| formula | space group | case | functional | remark | result | experiment |
|---|---|---|---|---|---|---|
| Ga2Al3P2As3 | R3m | - | HLE17 | - | calculated minimum vertical band gap 1.683 eV | - |
| Sn2OBr2 | C2/m | - | M08-HX | - | calculated minimum vertical band gap 5.244 eV | - |
| alpha-SrSiO3 | C2/c | +1.2% biaxial strain in the (001) plane | r2SCAN | - | calculated minimum vertical band gap 5.329 eV | - |
| Na2InYI6 | R3 | - | LDA | - | calculated minimum vertical band gap 2.635 eV | - |
| BaAg2SnS4 | I222 | -3.6% [010] uniaxial strain, lateral dimensions fixed | LDA | - | calculated minimum vertical band gap 1.007 eV | - |
| cubic diamond (carbon) | - | [110]–[001] shear strain: +3% | HSE06 | - | calculated minimum vertical band gap 6.521 eV | unstrained C (diamond, Fd-3m): smallest direct gap 7.4 eV (300 K) |
| Sb2S2Te | R3m | - | HSE06 | - | calculated minimum vertical band gap 1.049 eV | - |
| Cu2InAlS4 | I-42m | -4.5% [001] uniaxial strain | LDA | - | calculated minimum vertical band gap 0.349 eV | - |
| B3As2Sb | I-4m2 | (001)-plane biaxial strain: +2% | HSE06 | - | calculated minimum vertical band gap 1.294 eV | - |
| delta-TaNO | - | (001) biaxial strain, ε∥ = -4.5%, ε⊥ = 0 | HSE06 | - | calculated minimum vertical band gap 3.321 eV | unstrained TaNO (C2/m): smallest direct gap 2.59 eV (powder, optical) |
| Na2TaBiO6 | R3 | (0001)-plane biaxial strain: -0.8% | DD-r²SCANH | - | calculated minimum vertical band gap 3.716 eV | - |
| HfTi2S2Se4 | P3m1 | - | HSE06 | doubtful | calculated minimum vertical band gap 0.455 eV | - |
| RbScSe2 | P-3m1 | using the KScSe2 cell parameters | PBEsol | - | calculated minimum vertical band gap 1.631 eV | - |
| AlBN2 | P3m1 | (0001)-plane biaxial strain: +1% | HSE06 | - | calculated minimum vertical band gap 6.377 eV | - |
| K4H2ClBr | P2/m | (001)-plane biaxial strain: +1.5% | HSE06 | - | calculated minimum vertical band gap 4.683 eV; strain energy Es 1.040 meV atom⁻¹; avg. in-plane stress (+ = tension) 0.375 GPa | - |
| LiAgIn2Te4 | I-4 | - | HSE06 | - | calculated minimum vertical band gap 1.639 eV | - |
| Al5P3As2 | Cm | - | optB86b-vdW | - | calculated minimum vertical band gap 1.773 eV | - |
| Ag2VPO6 | C2/m | - | HSE06 | - | calculated minimum vertical band gap 3.335 eV | - |
| SrPdH2 | R-3m | on the lattice of BaPdH2 | M06-2X | - | calculated minimum vertical band gap 3.725 eV | - |
| RaSrBr4 | R-3m | - | LDA | - | calculated minimum vertical band gap 4.025 eV | - |
| SrIn2Se4 | I422 | - | HSE12s | - | calculated minimum vertical band gap 2.740 eV | - |
| HgPb3Se3Te | R3m | at a pressure of 6 GPa | HSE06 | doubtful | calculated minimum vertical band gap 0.441 eV | - |
| In3Al4P7 | R3m | +3.6% [1-100] uniaxial strain, lateral dimensions fixed | HSE06 | - | calculated minimum vertical band gap 2.276 eV | - |
| HgCd3S3Se | R3m | - | TASK | - | calculated minimum vertical band gap 1.331 eV | - |